## Tl₂HfSeS₂ (P2₁/m)
HSE06 results
theoretical band gap: 1.2 eV

## BaZnOTe (Cmcm)
r2SCAN results
cell volume per atom: 24 Å³ per atom

## BaSn2P2 (R-3m)
TASK results
theoretical direct–fundamental bandgap difference (TASK): 0.00 eV

## CdSbS2Br (C2/m)
r2SCAN+rVV10 results
magnetic moment: 0.0 μ_B/atom

## CuCd4Se5 (I-4m2)
r2SCAN results
formation enthalpy: -0.6 eV atom⁻¹

## Sr2ZnUO6 (P21/c)
r2SCAN results
bulk elastic modulus: 127 GPa

## Y₈As₄S₃ (C2/m)
r2SCAN results
formation enthalpy: -1.9 eV atom⁻¹

## hafnium telluride HfTe₄ (P4/mcc)
HSE06 results
HSE06 BTE mean free path Λ50 at 50% thermal conductivity accumulation at 300 K: 48.5 nm
fraction of the scattering of heat-carrying phonons arising from four-phonon (4ph) processes in an HSE06 Boltzmann transport calculation at 300 K: 2.8 %

## intermetallic KGa₃ (I4̄m2)
r2SCAN results
cell volume per atom: 24 Å³ per atom
experiment: volume = 24.30 Å³/atom (diffraction)

## Ca3GaAs3 (Pnma)
Boltzmann equation in the hybrid HSE06 results
coherence (tunnelling) conductivity normalised to total κL at 300 K (HSE06 + BTE): 13.00 %
anisotropy factor κ_lat(max)/κ_lat(min) at T = 300 K from the BTE with the HSE06 hybrid functional: 2.38
lattice thermal conductivity along the least conductive direction at 300 K (BTE, HSE06): 1.23 W/m-K
average phonon linewidth as a percentage of frequency at 300 K from a BTE calculation at the HSE06 level: 1.50 %
HSE06-BTE ⟨κl⟩ at 300 K: 1.89 W/m-K
orientation-averaged phonon thermal conductivity at 300 K for a crystallite size of 20 nm, calculated with the HSE06 hybrid functional: 1.11 W/m-K

## CuAsTe (Pnma)
rev-vdW-DF2 results
theoretical band gap: 0.0 eV

## scandium niobium oxide ScNb₃O₉ (P2₁/m)
DD-r2SCANH with spin-orbit coupling results
excess of the smallest direct bandgap over the fundamental bandgap at the DD-r2SCANH level: 0.10 eV